DFT results

| compound | space group | measured | theory | remark | result |
|---|---|---|---|---|---|
| cadmium aluminum sulfide (CdAl₂S₄) | #111 | CdAl2S4 (I-4): highest zone-centre phonon 449 cm⁻¹ (single crystal, Raman scattering) | r2SCAN meta-GGA | without LO-TO splitting | maximum zone-center phonon frequency (no LO-TO splitting) 478 cm⁻¹ |
| WNb₃Se₄Te₄ | #156 | - | HSE06 hybrid DFT | doubtful: it includes the strain energy of another functional's geometry | formation energy from the elements -0.62 eV per atom |
| Fe₂SnSi₃ | #107 | - | RPA@PBEsol | doubtful: it includes the strain energy of another functional's geometry | formation energy from the elements -0.07 eV per atom |
| ZnTl₂Se₄ | #121 | - | MGGAC | - | electron band mass 0.13 m_e |